Computed values

When Li<sub>2</sub>BrCl (No. 74) is calculated with PET-MAD-S 1.6+D3(BJ) (machine-learned potential), the volume is 18.1 Å³ per atom.
When NbZrC (No. 10) is calculated with PET-OMat-S (machine-learned potential), the volume is 15.7 Å³ per atom.
We ran DFT-PBEsol on AlGa<sub>2</sub>YN<sub>4</sub> (No. 6) (under biaxial strain of -0.8% in the (001) plane) and found that its volume is 12.5 Å³ per atom.
We ran PET-OMat-S (machine-learned potential) on SnSiGe<sub>2</sub> (No. 156) (P3m1 ordering, 100% unlike pairs) and found that its volume is 25.8 Å³ per atom.
We ran DFT-PBE on WNbO<sub>4</sub> (No. 65) (under biaxial strain of -2.4% in the (100) plane) and found that its volume is 11.1 Å³ per atom.
We ran PET-OMat-S (machine-learned potential) on NaAgClBr (R3m) (-1.5% biaxial strain in the (0001) plane) and found that its volume is 24.1 Å³ per atom.
We ran DFT (LDA) on AuAgS (No. 63) and found that its volume is 18.9 Å³ per atom.
When Ca2SeTe (P-6m2) is calculated with DFT (LDA), the volume is 27.6 Å³ per atom.
When Ru (No. 225) is calculated with DFT-PBEsol, the volume is 13.4 Å³ per atom. Experiment gives Ru (P63/mmc) a volume of 13.57 Å³/atom (diffraction).
When Cu2CN2 (I4/mmm) (-1.5% biaxial strain in the (100) plane) is calculated with DFT-r2SCAN, the volume is 12.1 Å³ per atom.
We ran DFT-PBE on HfTi<sub>4</sub>CN<sub>4</sub> (No. 160) (under uniaxial strain of -2% in the [11-20] direction) and found that its volume is 10.1 Å³ per atom.
When zinc-blende InP is calculated with PBEsol+D3(BJ), the volume is 25.2 Å³ per atom. Measurements on InP (F-43m) find a volume of 25.27 Å³/atom (diffraction).
When InCu (No. 166) (under an applied pressure of 20 GPa) is calculated with DFT-PBEsol, the volume is 14.9 Å³ per atom.
When Al<sub>8</sub>NiCoRh<sub>2</sub>Ru<sub>4</sub> (No. 65) is calculated with vdW-DF-C09, the volume is 13.0 Å³ per atom.
We ran DFT-r2SCAN on SnGeSi<sub>2</sub>O<sub>8</sub> (No. 5) and found that its volume is 15.1 Å³ per atom.
We ran DFT-PBEsol on Hf3Si3N8 (R-3m) and found that its volume is 10.6 Å³ per atom.
We ran PET-OMat-S (machine-learned potential) on MoHfO<sub>5</sub> (No. 12) and found that its volume is 14.6 Å³ per atom.
When LiPd<sub>2</sub>Mn (No. 225) is calculated with MACE-MPA-0 (machine-learned potential), the volume is 14.4 Å³ per atom.
When fluorite-type CoSi2 (Fm-3m) (-2% biaxial strain in the (001) plane) is calculated with GFN1-xTB (tight binding), the volume is 13.5 Å³ per atom. Experiment gives unstrained CoSi2 (Fm-3m) a volume of 12.87 Å³/atom (diffraction).
We ran AM05 on Sn<sub>5</sub>C<sub>4</sub>Ge (No. 160) and found that its volume is 18.6 Å³ per atom.
We ran DFT-PBEsol on Ga<sub>3</sub>Y (No. 221) and found that its volume is 18.6 Å³ per atom.
We ran DFT-PBEsol on MgGa2S2Se2 (C2) (+1.5% biaxial strain in the (001) plane) and found that its volume is 23.7 Å³ per atom.
We ran GFN1-xTB (tight binding) on MoSSe (No. 187) (remark: doubtful: it relaxed to a cell whose proportions differ from the given one's by over 8%) and found that its volume is 19.0 Å³ per atom.
We ran DFT (LDA) on AlSb (No. 205) and found that its volume is 25.9 Å³ per atom. Experiment gives AlSb (F-43m) a volume of 28.86 Å³/atom (diffraction).
When TaInSe<sub>4</sub> (No. 187) is calculated with rev-vdW-DF2, the volume is 23.8 Å³ per atom.
We ran PET-OMat-S (machine-learned potential) on Al<sub>3</sub>CuAg (No. 156) (under biaxial strain of -0.8% in the (0001) plane) and found that its volume is 16.4 Å³ per atom.
When rutile (TiO<sub>2</sub>) (under uniaxial strain of -1% in the [100] direction) is calculated with GFN1-xTB (tight binding), the volume is 9.2 Å³ per atom. In the lab, unstrained TiO2 (P42/mnm) shows a volume of 10.41 Å³/atom (diffraction).
When CaCdO2 (P4/mmm) is calculated with DFT-r2SCAN, the volume is 14.3 Å³ per atom.
We ran MACE-MPA-0 (machine-learned potential) on Fe<sub>3</sub>Mn<sub>3</sub>HfSiGe<sub>5</sub> (No. 3) (under biaxial strain of +0.8% in the (100) plane) and found that its volume is 13.9 Å³ per atom.
When MnKS<sub>2</sub> (No. 15) is calculated with SevenNet-l3i5 (machine-learned potential), the volume is 23.9 Å³ per atom.
We ran DFT-PBEsol on Al<sub>2</sub>GaInN<sub>4</sub> (No. 111) and found that its volume is 11.8 Å³ per atom.
When Nb<sub>2</sub>SrBaO<sub>6</sub> (No. 225) is calculated with DFT-PBE, the volume is 13.7 Å³ per atom.